According to PBEsol, BaSrF2 (C2/m) has a volume of 27 Å³/atom.
According to r2SCAN, MgScCo<sub>3</sub>Ni (R3m) has a volume of 13 Å³/atom.
According to PET-MAD-S 1.6 (machine-learned potential), CaLa<sub>2</sub>Al<sub>2</sub> (Cmmm) has a volume of 32 Å³/atom.
At the vdW-DF2 level, Cs<sub>2</sub>V<sub>2</sub>Br<sub>5</sub>Cl (Amm2) (remark: not the ground state) shows a volume of 34 Å³/atom.
At the PBEsol level, PbSi3C6 (Cm) (at 10 GPa) shows a volume of 10 Å³/atom.
According to r2SCAN, GdIr2Si2 (I4/mmm) (-2% biaxial strain in the (001) plane) has a volume of 16 Å³/atom.
At the SevenNet-l3i5+D3(BJ) (machine-learned potential) level, LaFBrI (R3m) shows a volume of 29 Å³/atom.
At the LDA level, AuPS<sub>2</sub> (Cm) (+0.8% uniaxial strain along [001]) shows a volume of 20 Å³/atom.
According to LDA, wurtzite BP (+1.6% uniaxial strain along [0001]) has a volume of 11 Å³/atom. In experiments on unstrained BP (F-43m), the volume is 11.77 Å³/atom (diffraction).
At the r²SCAN+D3(BJ) level, GaAlSe<sub>3</sub> (Cmc2<sub>1</sub>) shows a volume of 23 Å³/atom.
According to AM05, NaLiBe<sub>2</sub>As<sub>2</sub> (P-3m1) has a volume of 17 Å³/atom.
At the LDA level, CuInO<sub>2</sub> (C2/m) shows a volume of 13 Å³/atom. As measured, CuInO2 (R-3m) has a volume of 13.60 Å³/atom (diffraction).